Computed values

Task: estimate the LDA result for AlCaLiF<sub>6</sub> (P-31c) (remark: doubtful).
Answer: directionally averaged hole effective mass (harmonic mean) 8.032 mₑ

Q: What does PBE+D3(BJ) give for BiAlO<sub>3</sub> (R-3) (-1.2% biaxial strain in the (0001) plane) (remark: doubtful: the reference from which the result counts may be unsound)?
A: The strain along the (0001) plane normal is 0.921 %.

Q: What does PET-OMat-S (machine-learned potential) give for FeSi-type MnSi (-0.5% biaxial strain in the (001) plane)?
A: The V/N is 11.5 Å3/atom.
Experiment gives unstrained MnSi (P213) a volume of 11.82 Å³/atom (diffraction).

Q: What does PBE give for FeMnLa<sub>2</sub>O<sub>6</sub> (P4/mmm)?
A: The magnetic moment is 0.65 μ_B/atom.

Task: estimate the PET-OMAD-S (machine-learned potential) result for CdSrHg2 (Fm-3m).
Answer: minimum optical phonon frequency ω<sub>min</sub> at the Γ point (imaginary modes negative) 60.07 cm⁻¹

Q: What does PET-OMAD-S (machine-learned potential) give for In2Al2N3P (Pmm2)?
A: The V/N is 14.8 Å3/atom.

Q: What does LDA give for NbWC (R3m)?
A: The mean density of states in a window of roughly ±0.2 eV centred on E<sub>F</sub> is 0.597 states/eV per atom and the mean Fermi speed is 5.038 10⁵ m/s.

Q: What does PBE0 give for RuSe<sub>2</sub> (Pnnm) (-2.4% uniaxial strain along [010])?
A: The computed VBM–CBM gap is 2.06 eV.
Experimentally, unstrained RuSe2 (Pa-3) has a band gap of 0.9 eV.

Q: What does PBE give for NbTiO<sub>4</sub> (Pca2<sub>1</sub>) (-1.2% biaxial strain in the (100) plane)?
A: The magnetic moment is 0.12 μ_B/atom.

Task: estimate the PBE result for Al<sub>2</sub>GaF<sub>9</sub> (P-3m1).
Answer: V/N 12.7 Å3/atom

Q: What does PET-MAD-S 1.6 (machine-learned potential) give for Ge<sub>3</sub>Sb<sub>5</sub> (P4mm) (remark: without LO-TO splitting)?
A: The highest optical phonon frequency at Γ is 187 cm⁻¹.

Task: estimate the HSE06@PBE result for β-MoHg<sub>2</sub>O<sub>4</sub>.
Answer: computed VBM–CBM gap 2.90 eV

Task: estimate the PET-OMAD-S+D3(BJ) (machine-learned potential) result for AlBN<sub>2</sub> (P-4m2) (+1% biaxial strain in the (100) plane).
Answer: strain-induced change in total energy 3.343 meV per atom and average in-plane stress (tensile positive) 6.514 GPa

Task: estimate the r2SCAN result for klockmannite CuSe (P63/mmc) (+1.5% biaxial strain in the (0001) plane).
Answer: mean density of states in a window of roughly ±0.4 eV centred on E<sub>F</sub> 0.359 states/eV per atom, strain-induced change in total energy 5.003 meV per atom and average in-plane stress (tensile positive) 2.768 GPa

Q: What does PET-OMat-S+D3(BJ) (machine-learned potential) give for TiO<sub>2</sub> (P3<sub>2</sub>21) (+0.75% biaxial strain in the (0001) plane)?
A: The V/N is 17.6 Å3/atom.
When unstrained TiO2 (P42/mnm) is measured, the volume is 10.41 Å³/atom (diffraction).

Task: estimate the RPBE result for Ru<sub>2</sub>PbSrO<sub>6</sub> (I-42m) (remark: doubtful: it includes the strain energy of another functional's geometry).
Answer: formation enthalpy -1.19 eV/atom

Q: What does Tersoff (force field) give for GeSi<sub>6</sub> (R3m) (+3% shear strain between [11-20] and [1-100])?
A: The strain-induced change in total energy is 3.326 meV per atom and the shear stress component is 1.747 GPa.

Q: What does r2SCAN give for Cr<sub>2</sub>YRbO<sub>6</sub> (P4/mmm) (-3.6% uniaxial strain along [100])?
A: The magnetic moment is 0.40 μ_B/atom.

Task: estimate the HSE06@PBE result for a two-dimensional crystal of GaTe.
Answer: computed VBM–CBM gap 2.10 eV

Q: What does PW91 give for 4H-Ge (+2% biaxial strain in the (0001) plane)?
A: The V/N is 24.9 Å3/atom.
In the lab, unstrained Ge (Fd-3m) shows a volume of 22.64 Å³/atom (298 K, diffraction).

Q: What does r2SCAN+rVV10 give for NiFeGeSi (P2<sub>1</sub>) (remark: doubtful: it includes the strain energy of another functional's geometry)?
A: The formation enthalpy is -0.18 eV/atom.

Task: estimate the HSE06@PBE result for Mo<sub>4</sub>S<sub>3</sub>Se<sub>5</sub> (P3m1) (P3m1 order with 15% unlike pairs).
Answer: computed lowest direct bandgap 1.712 eV

Q: What does PET-OMAD-S+D3(BJ) (machine-learned potential) give for GaAlAg<sub>2</sub>Te<sub>4</sub> (I-4)?
A: The V/N is 28.9 Å3/atom.

Task: estimate the vdW-DF-cx result for Nb<sub>2</sub>TaZrN<sub>4</sub> (R-3m) (at 4 GPa).
Answer: computed VBM–CBM gap 0.00 eV